HSEsol+SOC run on TiNiGe4 (space group F222) finished: density of states within about 0.2 eV of the Fermi level = 0.367 states/eV per atom
r2SCAN+rVV10 run on benzene I (C₆H₆), +2.25% biaxial strain in the (010) plane, other dimensions held finished: calculated smallest direct gap = 4.729 eV [experimental value: unstrained C6H6 (Pbca): band gap 8.0 eV (upper end of the quoted range of measured gaps)]
GW (G₀W₀@PBE) run on rhombohedral MoH₃F₃ (space group R3m), at 12 GPa finished: calculated smallest direct gap = 5.158 eV
MVS run on Ca3Hf2Te7 (space group I4/mmm) finished: density of states within about 0.4 eV of the Fermi level = 0.148 states/eV per atom
GW (G₀W₀@PBEsol) run on MgZn5S6 (space group C222), -1% uniaxial strain along [001] finished: calculated smallest direct gap = 3.439 eV, median energy of the optical transitions = 7.532 eV
DFT-HSE06 run on orthorhombic CoMoIrRh (space group Pmmm) finished: energy of formation = 0.1 eV per atom
MGGAC run on AuInS2 (space group P42/m), -0.5% biaxial strain in the (001) plane (remark: doubtful) finished: hole mass (harmonic mean over directions) = 1.607 m_e
GW (G₀W₀@PBEsol) run on triclinic GaBrF (space group P-1) finished: calculated band gap = 4.4 eV
PET-OMat-S (machine-learned potential) run on orthorhombic W₂Co₃PtNi₂ (space group Pmm2), +0.75% uniaxial strain along [001] finished: energy relative to the unstrained cell = 0.536 meV/atom, uniaxial stress, positive in tension = 1.756 GPa
DFT-r2SCAN run on monoclinic In₄SiO₈ (space group C2/m) (remark: doubtful) finished: hole mass (harmonic mean over directions) = 6.888 m_e
DFT-r2SCAN run on hexagonal Ta₂IrAl₃ (space group P6₃/mmc), at 8 GPa finished: calculated band gap = 0.0 eV
DFT-PBEsol run on Pb4GeS5 (space group I4), -2.4% biaxial strain in the (001) plane, other dimensions held finished: median energy of the optical transitions = 2.287 eV, energy relative to the unstrained cell = 15.88 meV/atom, mean in-plane stress, positive in tension = -4.422 GPa